First-principles data

Within HSE06+D3, TaOI2 (C2/m, #12) is found to have a magnetization M of 0.00 μB per atom.
Within r²SCAN, Ir2ZrMgSb2 (I-42d, #122) is found to have a formation energy from the elements of -0.74 eV/atom.
The (110) face of Cu3Au-type PbPd3 was studied in PBE, where its E_surf equals 1.13 J/m².
Within derived from a search for surface states (r2SCAN), Y2CF2 (P-3m1) is found to have a semilocal E_g(surface)/E_g(bulk) of 93 %.
PdNa2H6 (Fm-3m, #225) was studied in HSE06, where its theoretical E_g equals 3.78 eV.
Ga2NiCe (Cmcm, #63) was studied in r²SCAN, where its density ρ equals 7.56 g/cc, its decomposition energy (negative if stable) equals 33 meV per atom, its E_coh equals 4.19 eV/atom and its N(E_F) equals 0.77 per eV per atom.
PtLi2O3 (C2/m, #12) was studied in G0W0@r2SCAN, where its minimum direct band gap E_g (G0W0 on r2SCAN) equals 4.02 eV and its direct QP gap minus fundamental QP gap (G_0W_0 from r2SCAN) equals 0.03 eV. Measurements on PtLi2O3 (C2/m) find a band gap of 2.3 eV (UV-visible reflectance).
Within r²SCAN, Ni2ZrCe (Pmmn, #59) is found to have a theoretical E_g of 0.00 eV.
Within r2SCAN+rVV10, Ca3AlP3 (Pnma) is found to have a density ρ of 2.53 g/cc, a decomposition energy (negative if stable) of -30 meV per atom and an E_coh of 4.29 eV/atom.
Cs2PbB6O12 (P-3) was studied in r2SCAN+rVV10, where its atomic volume equals 14.9 Å³/atom.
Ru2CsAs2 (I4/mmm, #139) was studied in PBE, where its density ρ equals 6.49 g/cc, its decomposition energy (negative if stable) equals -89 meV per atom, its E_coh equals 4.42 eV/atom and its N(E_F) equals 0.60 per eV per atom.
Within vdW-DF3-opt2, Sc2PI2 (R-3m, #166) is found to have a density ρ of 4.76 g/cc, a decomposition energy (negative if stable) of -66 meV per atom and a N(E_F) of 0.34 per eV per atom.